Computed values

Crystal & Symmetry & lab value & Functional & Intrinsic resistivity at 300 K [micro-ohm cm] \\
\hline
TiCr2S4 & C2/m & - & DFT (PBEsol) & 83 \\
Rh3W & P63/mmc & - & PBEsol with spin–orbit coupling & 20 \\
Hf2N & P-3m1 & - & PBEsol with spin–orbit coupling & 43 \\
NiAs-type NiPo & - & - & DFT (r2SCAN) & 14 \\
ScGe3 & Cmcm & - & DFT (r2SCAN) & 21 \\
TiP-type ZrAs & P63/mmc & resistivity = 393 μΩ cm (powder, 300 K, four-lead) & DFT (r2SCAN) & 37 \\
Pd2Zn & Pnma & - & DFT (r2SCAN) & 6 \\
Pd6MnSb & P4/mmm & - & DFT (PBEsol) & 29 \\